Computed values

Compound, Symmetry, Case, Method, Remark, Result, experiment
hexagonal AlZn7, "P-6m2, no. 187", -, r²SCAN, -, unit-cell parameter a 5.179 Å; c 5.151 Å, -
CsLaCdTe3, Cmcm, -, HSE06, -, unit-cell parameter a 4.689 Å; length of lattice vector b 17.21 Å; c 12.29 Å, "a = 4.639, b = 16.702, c = 12.168 Å (293 K, diffraction, on the paper's own axes)"
rhombohedral AlCoPtTi, "R3m, no. 160", "scandium atom occupying a titanium lattice site (ScTi), 1 out of 8", r²SCAN, -, unit-cell parameter a 4.302 Å; c 10.54 Å; average distance from the dopant site to its 8 nearest neighbors 2.697 Å; ΔV/V (per-atom volumes) 0.976 %, -
Ba2Au3Si, Pmm2, "Ag substituting for Au (next to 2 Si), 1 in 12", r²SCAN, -, unit-cell parameter a 4.552 Å; length of lattice vector b 4.612 Å; c 7.992 Å; average distance from the dopant site to its 2 nearest neighbors 2.532 Å; ΔV/V (per-atom volumes) 0.254 %, -
tetragonal cadmium diarsenide, "I4_122, no. 98", "lead atom occupying an arsenic lattice site (PbAs), 1 out of 16", r²SCAN, -, unit-cell parameter a 8.122 Å; c 4.719 Å; average distance from the dopant site to its 4 nearest neighbors 2.899 Å; ΔV/V (per-atom volumes) 1.907 %, -
stannite Cu2SiTe4Zn, "I-42m, no. 121", "antimony atom occupying a tellurium lattice site (SbTe), 1 out of 16", r²SCAN, -, unit-cell parameter a 5.960 Å; c 11.96 Å; average distance from the dopant site to its 4 nearest neighbors 2.555 Å; ΔV/V (per-atom volumes) -0.313 %, -
SnZrCl6, R-3, "Al substituting for Sn, 1 in 4", r²SCAN, -, unit-cell parameter a 6.492 Å; c 18.57 Å; average distance from the dopant site to its 6 nearest neighbors 2.340 Å; ΔV/V (per-atom volumes) 0.712 %, -
Ga2AlP3, P3m1, "In substituting for Al (site 1 of 2), 1 in 8", PBEsol, -, unit-cell parameter a 3.863 Å; c 18.92 Å; average distance from the dopant site to its 4 nearest neighbors 2.494 Å; ΔV/V (per-atom volumes) 0.850 %, -
orthorhombic strontium selenite, "Pnma, no. 62", -, r²SCAN, -, unit-cell parameter a 12.52 Å; length of lattice vector b 5.476 Å; c 4.469 Å, -
HgZnS2, Pna21, "As substituting for S (site 1 of 2), 1 in 16", r²SCAN, -, unit-cell parameter a 6.878 Å; length of lattice vector b 7.997 Å; c 6.598 Å; average distance from the dopant site to its 4 nearest neighbors 2.471 Å; ΔV/V (per-atom volumes) 0.728 %, -
trigonal CaO6PdSe, "P312, no. 149", -, HSE06, -, unit-cell parameter a 4.968 Å; c 5.049 Å; density 4.947 g/cm^3; nearest-neighbor distance averaged over all atoms 1.875 Å; average distance between Se and its 6 nearest neighbours 1.792 Å, -
tetragonal GeRhZr4, "I422, no. 97", "yttrium atom occupying a zirconium lattice site (YZr), 1 out of 16", r²SCAN, -, unit-cell parameter a 6.633 Å; c 5.480 Å; average distance from the dopant site to its 15 nearest neighbors 3.290 Å; ΔV/V (per-atom volumes) 1.378 %, -
Ta3MoAs4P4, Cm, -, r²SCAN, -, unit-cell parameter a 9.070 Å; length of lattice vector b 3.363 Å; c 13.29 Å, -
monoclinic Cl3CrRb, "C2/c, no. 15", -, r²SCAN, not the ground state, unit-cell parameter a 12.22 Å; length of lattice vector b 7.024 Å; c 12.74 Å, -
V8SO15, Imm2, -, PBEsol, -, unit-cell parameter a 6.360 Å; length of lattice vector b 11.41 Å; c 6.677 Å, -
CoAsO4, Pnc2, "Ni substituting for Co, 1 in 4", r²SCAN, -, unit-cell parameter a 4.724 Å; length of lattice vector b 4.262 Å; c 5.293 Å; average distance from the dopant site to its 6 nearest neighbors 1.936 Å; ΔV/V (per-atom volumes) 1.121 %, -